DFT results

trigonal La3ScO6 in P3m1, #156 | HSEsol | computed band gap 5.0 eV
tetragonal ordered Hf0.5Zr0.5O2 in P-4m2, #115 | LAK | volume 11 Å³/atom
orthorhombic ordered Ge0.5Si0.5O2 in Cmmm, #65, uniaxial strain ε = +2% along [100] | DFT-LDA | energy relative to the unstrained cell 4.992 meV/atom | uniaxial stress, positive in tension 9.735 GPa
hexagonal VTaSe4 in P-6m2, #187, +1.6% biaxial strain parallel to (0001), zero out-of-plane strain | PBE+rVV10L | density of states within about 0.2 eV of the Fermi level 0.653 states/eV per atom | spin polarisation near the Fermi level -25.12 % | largest spin moment on one atom 0.906 μB
ScBi2S4I in P4/mmm | r²SCAN | density of states within about 0.2 eV of the Fermi level 0.099 states/eV per atom
monoclinic GaAl2P3 in Cc, #9 | HSE06@PBE | computed smallest direct gap 2.672 eV
In4S3Te3 in Cm | PBE+D3(BJ) | lattice constant a 19.12 Å | lattice constant b 4.034 Å | lattice constant c 7.019 Å | density 5.803 g/cm³ | mean distance to the nearest neighbour 2.616 Å | β of the conventional cell 97.28 °
MnBi2Se4, sheet | RPBE | largest spin moment on one atom 4.232 μB
KCrSe2 in R-3m | GGA-PBE | formation energy -0.8 eV/atom
alpha-GaN, under biaxial strain of +1.5% in the (0001) plane | Tersoff (force field) | energy relative to the unstrained cell 6.622 meV/atom | mean in-plane stress, positive in tension 6.099 GPa
tetragonal CeLaCo2Si2 in P4mm, #99, under biaxial strain of -1% in the (001) plane | PET-OMat-S (machine-learned potential) | energy relative to the unstrained cell 1.794 meV/atom | mean in-plane stress, positive in tension -1.239 GPa
ScAgSe2 in P212121 | r²SCAN | computed band gap 1.1 eV
hcp Sn, under 4.5 GPa pressure | GFN1-xTB (tight binding) (remark: without LO-TO splitting) | highest zone-center phonon frequency 245 cm-1; vs measured: Sn (β-Sn, I41/amd): highest zone-centre phonon = 126.6 cm⁻¹ (Γ5 mode, zero-pressure value of fit to pressure data, Raman spectroscopy)
rocksalt ZrN in Fm-3m, #225 | revPBE | volume 12 Å³/atom; vs measured: volume = 11.99 Å³/atom (diffraction)
monoclinic Ga2GeSiO7 in Cm, #8 | MACE-MPA-0 (machine-learned potential) (remark: without LO-TO splitting) | highest zone-center phonon frequency 1001 cm-1
tetragonal InGa2PBi2 in I-4m2, #119, under biaxial strain of -3% in the (001) plane | GGA-PBEsol (remark: doubtful: the average over energy may be far from the value at the Fermi level itself, and can even change the other way) | density of states within about 0.2 eV of the Fermi level 0.193 states/eV per atom